PBEsol+D3(BJ) run on trigonal ordered Ga0.625Al0.375Te0.375Se0.625 (space group P3m1) (remark: doubtful: it includes the strain energy of another functional's geometry) finished: formation energy from the elements = -0.40 eV atom⁻¹
DFT-HSE06 run on tetragonal CuPdSc2 (space group P4/mmm) (remark: doubtful: it includes the strain energy of another functional's geometry) finished: formation energy from the elements = -0.66 eV atom⁻¹
DFT-r2SCAN run on monoclinic Co4Sb3SnTi8 (space group Cm) finished: formation energy from the elements = -0.35 eV atom⁻¹
r2SCAN+D3(BJ) run on orthorhombic Ge2H6O2Te (space group Cmcm) finished: formation energy from the elements = 0.01 eV atom⁻¹
TM run on trigonal Ag2As4Ca3Sn2 (space group P-3m1) (remark: doubtful: it includes the strain energy of another functional's geometry) finished: formation energy from the elements = -0.61 eV atom⁻¹
TM run on orthorhombic NSc4 (space group Cmce) finished: formation energy from the elements = -0.70 eV atom⁻¹
SevenNet-0 (machine-learned potential) run on Cr10FeCo (space group I4/mmm) finished: formation energy from the elements = 0.01 eV atom⁻¹
DFT-r2SCAN run on monoclinic ordered Hf2.5Zr0.5N (space group C2) finished: formation energy from the elements = -1.08 eV atom⁻¹
DFT-r2SCAN run on tetragonal CuS2Sr (space group P4/mmm) finished: formation energy from the elements = -1.24 eV atom⁻¹
DFT-r2SCAN run on TaS2 (space group Pa-3) (remark: doubtful: it includes the strain energy of another functional's geometry) finished: formation energy from the elements = -0.79 eV atom⁻¹; vs expt.: TaS2 (hexagonal): formation enthalpy = -1.223 eV/atom (298 K)
DFT-PBEsol run on rhombohedral F6SbTl (space group R-3) finished: formation energy from the elements = -2.27 eV atom⁻¹
WC run on Sb2O5 (space group Cmmm) (remark: doubtful: it includes the strain energy of another functional's geometry) finished: formation energy from the elements = -1.23 eV atom⁻¹; vs expt.: Sb2O5 (C2/c): formation enthalpy = -971.9 kJ/mol (298 K, Barin thermochemical tables)
DFT-HSE06 run on tetragonal Cu2InLiSe4Ti (space group P-42m) finished: formation energy from the elements = -0.80 eV atom⁻¹
DFT-HSE06 run on monoclinic Ge4NiPdPt6 (space group Pm) (remark: doubtful: it includes the strain energy of another functional's geometry) finished: formation energy from the elements = -0.53 eV atom⁻¹
MACE-MPA-0 (machine-learned potential) run on monoclinic As2BGa3N2 (space group Pm) finished: formation energy from the elements = -0.14 eV atom⁻¹
DFT-PBEsol run on monoclinic NiPd2Si4Zr (space group Pm) finished: formation energy from the elements = -0.58 eV atom⁻¹
DFT-PBEsol run on Ni9InSn2 (space group P4/mmm) finished: formation energy from the elements = -0.18 eV atom⁻¹
PET-OMat-S (machine-learned potential) run on tetragonal Co6FeSb (space group P4/mmm) finished: formation energy from the elements = 0.06 eV atom⁻¹
DFT-r2SCAN run on hexagonal InNi5 (space group P-62m) (remark: doubtful: it includes the strain energy of another functional's geometry) finished: formation energy from the elements = 0.02 eV atom⁻¹
PET-MAD-S 1.6 (machine-learned potential) run on rhombohedral Hg4S3SnTe2 (space group R3m) (remark: doubtful: it includes the strain energy of another functional's geometry) finished: formation energy from the elements = -0.11 eV atom⁻¹
rev-vdW-DF2 run on orthorhombic Cd2CuSe4Sn (space group Imm2) finished: formation energy from the elements = -0.15 eV atom⁻¹
DFT-r2SCAN run on Zr3Fe8Zn (space group R3m), spins ferromagnetic (remark: doubtful: it includes the strain energy of another functional's geometry) finished: formation energy from the elements = -0.10 eV atom⁻¹
DFT-PBEsol run on monoclinic AgCu4Rh3 (space group P2/m) finished: formation energy from the elements = 0.11 eV atom⁻¹
DFT-r2SCAN run on rhombohedral CuF6Rb (space group R-3) finished: formation energy from the elements = -1.63 eV atom⁻¹
PET-OMat-S (machine-learned potential) run on monoclinic CrIr2Te4 (space group C2/m) finished: formation energy from the elements = -0.18 eV atom⁻¹
PET-OMat-S (machine-learned potential) run on Cd3HfSe2Br6 (space group P21/c) finished: formation energy from the elements = -1.07 eV atom⁻¹
DFT-HSE06 run on trigonal Au2CaSn2Y (space group P-3m1) finished: formation energy from the elements = -0.78 eV atom⁻¹
DFT (LDA) run on trigonal MoS6SnV (space group P3m1) (remark: doubtful: it includes the strain energy of another functional's geometry) finished: formation energy from the elements = -0.67 eV atom⁻¹
DFT-r2SCAN run on monoclinic Cu2S5W (space group C2/m) finished: formation energy from the elements = -0.27 eV atom⁻¹
DFT-PBEsol run on Ir2PtGa3 (space group P4/mmm) finished: formation energy from the elements = -0.43 eV atom⁻¹
DFT-HSE06 run on hexagonal FeSb2Ta6 (space group P-62m) (remark: doubtful: the reference from which the result counts may be unsound) finished: formation energy from the elements = 0.02 eV atom⁻¹
DFT (LDA) run on cubic In3S4 (space group P-43m) finished: formation energy from the elements = -0.52 eV atom⁻¹